orthorhombic Ag3Cu2 (Immm), at the lattice parameters of Au2Ag3; GGA-PBEsol; density of states within about 0.2 eV of the Fermi energy 0.296 states/eV per atom
BaCaSe2 (P63/mmc); MACE-MPA-0 (machine-learned potential); lowest q = 0 optical phonon frequency ν_opt (minus sign if imaginary) 48.07 cm^-1
RbPdH3 (P63/mmc); r²SCAN (remark: without LO-TO splitting); ω_max(Γ) 1443 cm^-1
tetragonal AuSbSr2 (P4/mmm); GGA-PBEsol; bulk modulus B 42 GPa
Ta2TiMo3 (P4/mmm); LAK; density of states within about 0.2 eV of the Fermi energy 1.210 states/eV per atom
hexagonal AgK3Te (P63/m); GGA-PBEsol (remark: without LO-TO splitting); ω_max(Γ) 226 cm^-1
tetragonal AgCuHf2 (P4mm); LAK; density of states within about 0.2 eV of the Fermi energy 0.530 states/eV per atom; average electron speed at the Fermi level 4.351 10⁵ m/s
tetragonal ordered TiPtAuIn0.5Al0.5 (P-4m2); MACE-MPA-0 (machine-learned potential); elastic constant C44 40.19 GPa; Poisson's ratio from the Hill-averaged bulk and shear moduli 0.413; longitudinal sound speed in the polycrystalline material 3.564 km/s; S-wave velocity of the polycrystalline material 1.370 km/s; θ_D from the mean sound velocity 180.5 K
tetragonal ordered Mg0.5Cd0.25Hg0.25Te (I-4); HISS+SOC; bulk modulus B 41 GPa
rhombohedral GeO6PbSc2 (R3); HISS; volume 12 Å³ per atom
trigonal AuB (P-3m1); GGA-PBEsol; density of states within about 0.2 eV of the Fermi energy 0.366 states/eV per atom; average electron speed at the Fermi level 7.605 10⁵ m/s; intraband plasma frequency ω_p (isotropic average) 7.570 eV; basal-plane Drude plasma energy ħω_p 7.571 eV; Drude plasma frequency for light polarized along c 7.568 eV; ρ × λ (directional average) 7.835 10⁻¹⁶ Ω m²
Ga2AlPSb2 (Imm2); MGGAC; hole eff. mass (directional harmonic avg.) 0.218 mₑ
Cu3Ni3Sn2 (Fmmm), -3% biaxial strain in the (100) plane; r²SCAN; lowest q = 0 optical phonon frequency ν_opt (minus sign if imaginary) 75.41 cm^-1
zinc-blende ZnSe (F-43m), +1% uniaxial strain along [110]; Stillinger-Weber (force field); volume 23 Å³ per atom [experiment: unstrained ZnSe (F-43m): volume 22.55 Å³/atom (diffraction)]
tetragonal silicon diselenide (P42/mnm); vdW-DF3-opt1; volume 21 Å³ per atom [experiment: SiSe2 (Ibam): volume 28.28 Å³/atom (diffraction)]
orthorhombic CNZr4 (Cmmm); TPSS; volume 17 Å³ per atom